{"compound": "ruthenium", "space_group": "Fm-3m", "method": "PET-OMat-S (machine-learned potential)", "compression modulus [GPa]": 293, "measured": "Ru (P63/mmc): bulk modulus = 320.8 GPa (298 K, isothermal)"}
{"compound": "Nb2P3Ta", "space_group": "Cm", "method": "PET-OMat-S (machine-learned potential)", "compression modulus [GPa]": 191}
{"compound": "TiRuNiGa", "space_group": "P4mm", "method": "PET-OMat-S (machine-learned potential)", "compression modulus [GPa]": 176}
{"compound": "vacancy-ordered double perovskite cesium hafnium iodide", "method": "MACE-MPA-0 (machine-learned potential)", "compression modulus [GPa]": 6}
{"compound": "ClCsIRb", "space_group": "R3m", "method": "DFT (PBE)", "compression modulus [GPa]": 10}
{"compound": "diamond-cubic Si", "space_group": "Fd-3m", "system": "at 8 GPa", "method": "TPSS", "compression modulus [GPa]": 125, "measured": "Si (Fd-3m) at ambient pressure: bulk modulus = 98 GPa (isothermal)"}
{"compound": "C3Ti2V", "space_group": "I4/mmm", "method": "DFT (PBEsol)", "compression modulus [GPa]": 285}
{"compound": "HfSe4Zr", "space_group": "I-4m2", "method": "DFT (PBE)", "compression modulus [GPa]": 42}
{"compound": "Ge2SbV", "space_group": "R3m", "method": "PET-OMAD-S (machine-learned potential)", "compression modulus [GPa]": 79}
{"compound": "MgZn4O5", "space_group": "R-3m", "method": "SevenNet-l3i5 (machine-learned potential)", "compression modulus [GPa]": 168}
{"compound": "WZ gallium arsenide", "method": "r2SCAN meta-GGA", "compression modulus [GPa]": 73, "measured": "GaAs (F-43m): bulk modulus = 75.4 GPa (single crystal, 298 K, from single-crystal elastic constants)"}
{"compound": "sodium nitride", "space_group": "P63/mmc", "method": "DFT-LDA", "remark": "doubtful: the cell is unstable against strain in DFT", "compression modulus [GPa]": 38}
{"compound": "CuTa", "space_group": "R-3m", "method": "PET-OMAD-S (machine-learned potential)", "compression modulus [GPa]": 183}
{"compound": "Al2AsSb", "space_group": "P-4m2", "method": "r2SCAN meta-GGA", "compression modulus [GPa]": 64}
{"compound": "InGaPAs", "space_group": "R3m", "system": "on the lattice of InGaPSb", "method": "DFT (PBE)", "compression modulus [GPa]": 33}
{"compound": "RuFeCoSi", "space_group": "F-43m", "method": "MACE-MPA-0 (machine-learned potential)", "compression modulus [GPa]": 241}
{"compound": "mercury telluride", "space_group": "F-43m", "system": "using the CdTe cell parameters", "method": "DFT (PBE)", "compression modulus [GPa]": 37, "measured": "unstrained HgTe (zincblende, F-43m): bulk modulus = 43 GPa"}
{"compound": "La2LuO6Y", "space_group": "P3m1", "method": "DFT (PBEsol)", "compression modulus [GPa]": 135}
{"compound": "Al2CuNi", "space_group": "P4/mmm", "method": "DFT (PBE)", "compression modulus [GPa]": 138}
{"compound": "GeNiPt3Si3", "space_group": "Pm", "method": "PET-OMat-S (machine-learned potential)", "compression modulus [GPa]": 159}
{"compound": "alpha-Sn", "space_group": "Fd-3m", "method": "DFT-LDA", "compression modulus [GPa]": 46, "measured": "bulk modulus = 42.5 GPa (semiconducting form)"}
{"compound": "Ag2As2CuHgS6", "space_group": "P1", "method": "PET-OMat-S (machine-learned potential)", "compression modulus [GPa]": 32}
{"compound": "bcc Fe", "space_group": "Im-3m", "method": "r2SCAN meta-GGA", "compression modulus [GPa]": 182, "measured": "bulk modulus = 170 GPa (isothermal)"}
{"compound": "GeO8Si2Sn", "space_group": "P2/m", "method": "DFT (PBE)", "compression modulus [GPa]": 230}
{"compound": "zincblende copper(I) bromide", "method": "DFT (PBEsol)", "remark": "doubtful", "compression modulus [GPa]": 55, "measured": "bulk modulus = 39 GPa (zincblende)"}
{"compound": "gallium nitride", "method": "DFT-LDA", "compression modulus [GPa]": 199, "measured": "bulk modulus = 187 GPa (wurtzite, high-pressure X-ray diffraction)"}
{"compound": "MnFe2Co", "space_group": "Pmmm", "method": "PET-OMat-S (machine-learned potential)", "compression modulus [GPa]": 82}
{"compound": "copper gallium sulfide", "space_group": "Ama2", "method": "SevenNet-0+D3(BJ) (machine-learned potential)", "compression modulus [GPa]": 73, "measured": "CuGaS2 (I-42d): bulk modulus = 97 GPa"}
{"compound": "CoCuNi2", "space_group": "C2/m", "method": "EAM (force field)", "compression modulus [GPa]": 167}
{"compound": "fcc indium", "method": "DFT (PBE)", "compression modulus [GPa]": 37, "measured": "In (tetragonal, I4/mmm): bulk modulus = 41.1 GPa (298 K)"}
{"compound": "Sn3GeSi2N8", "space_group": "Imm2", "method": "PET-OMAD-S (machine-learned potential)", "compression modulus [GPa]": 209}
{"compound": "PtS4Zr", "space_group": "P-3m1", "method": "MACE-MPA-0+D3(BJ) (machine-learned potential)", "compression modulus [GPa]": 43}